Calculated properties

formula	symmetry	system	functional	remark	result	lab value
rock-salt ScS	Fm-3m	+3% biaxial strain in the (111) plane, other dimensions held	PBEsol	-	density of states within about 0.2 eV of the Fermi level 0.544 states/eV per atom; mean Fermi velocity 7.030 10⁵ m/s; Drude plasma energy (mean over directions) 6.393 eV; Drude plasma energy (in the basal plane) 6.380 eV; Drude plasma energy (along c) 6.418 eV; resistivity times mean free path, ρλ (mean over directions) 9.019 10⁻¹⁶ Ω m²	-
wurtzite zinc sulfide	-	pressure: 10 GPa	PBEsol	without LO-TO splitting	top optical phonon 390 cm⁻¹	ZnS (F-43m) at ambient pressure: highest zone-centre phonon 277 cm⁻¹ (Raman scattering at room temperature)
O3-NaScO2	-	-	PBEsol	-	shear modulus (Hill average) 75.83 GPa; Young's modulus (Hill average) 185.6 GPa; elastic constant C11 277.6 GPa; elastic constant C12 70.40 GPa; elastic constant C13 40.93 GPa	-
rhombohedral KYS2	R-3m, #166	-	LDA	-	elastic constant C33 84.78 GPa; elastic constant C44 33.93 GPa; Poisson's ratio (Hill average) 0.239; longitudinal speed of sound in a polycrystal 5.402 km/s; transverse speed of sound in a polycrystal 3.162 km/s; elastic Debye temperature 361.9 K	-
C15 Laves phase BaRh2	-	-	PBEsol	-	density of states within about 0.2 eV of the Fermi level 1.289 states/eV per atom; Drude plasma energy (mean over directions) 3.787 eV; resistivity times mean free path, ρλ (mean over directions) 9.746 10⁻¹⁶ Ω m²	-
rhombohedral K4ZnAs2	R-3m, #166	-	HSE06@PBE	-	calculated band gap 1.3 eV	-
cubic scandium arsenide	Fm-3m, #225	in the ScS lattice	r²SCAN	-	density of states within about 0.2 eV of the Fermi level 0.112 states/eV per atom	-
cubic ZrCu2Zn	Fm-3m, #225	-	PBEsol	-	elastic constant C44 64.57 GPa; Poisson's ratio (Hill average) 0.350; longitudinal speed of sound in a polycrystal 4.946 km/s; transverse speed of sound in a polycrystal 2.377 km/s; elastic Debye temperature 327.1 K	-
hexagonal NbTa2CN2	P-6m2, #187	-	r²SCAN	-	lowest optical phonon at the zone centre (negative if imaginary) 118.8 cm⁻¹; resistivity from phonons at 300 K (in the basal plane) 17.16 μΩ cm; resistivity from phonons at 300 K (along c) 97.84 μΩ cm; electron-phonon coupling constant λ 0.341; electrons' mean free path at 300 K 6.676 nm	-
AuCu3-type YIn3	-	under biaxial strain of +1.5% in the (001) plane, other dimensions fixed	PBEsol	-	resistivity from phonons at 300 K (in the basal plane) 14.39 μΩ cm; resistivity from phonons at 300 K (along c) 12.95 μΩ cm; electron-phonon coupling constant λ 0.477; electrons' mean free path at 300 K 9.104 nm	unstrained YIn3 (Pm-3m): resistivity 8 μΩ cm (single crystal, 295 K, four-wire resistance)
chalcopyrite zinc tin phosphide	I-42d, #122	-	LDA	-	volume 22 Å³ per atom	-
ilmenite-type magnesium titanate	-	pressure: 7.5 GPa	rigid-ion Morse (force field)	-	volume 10 Å³ per atom	MgTiO3 (R-3) at ambient pressure: volume 10.26 Å³/atom (diffraction)
PtTe	P63/mmc	-	vdW-DF-cx	doubtful	density of states within about 0.2 eV of the Fermi level 0.600 states/eV per atom; mean Fermi velocity 5.872 10⁵ m/s	-
hexagonal boron nitride	P-6m2, #187	-	LDA (VWN)	-	calculated smallest direct gap 4.276 eV	BN (hexagonal (h-BN), P63/mmc): smallest direct gap 6.45 eV (film, doped, 300 K, photocurrent excitation spectroscopy)
trigonal CaAlSiH	P3m1, #156	ε_biax = -3% in the (0001) plane	LDA	-	hole mass (harmonic mean over directions) 0.285 m_e	-
hexagonal WTiC2	P-6m2, #187	-	r²SCAN	-	density of states within about 0.2 eV of the Fermi level 0.553 states/eV per atom; mean Fermi velocity 2.707 10⁵ m/s; Drude plasma energy (mean over directions) 3.565 eV; Drude plasma energy (in the basal plane) 3.916 eV; Drude plasma energy (along c) 2.731 eV; resistivity times mean free path, ρλ (mean over directions) 13.13 10⁻¹⁶ Ω m²	-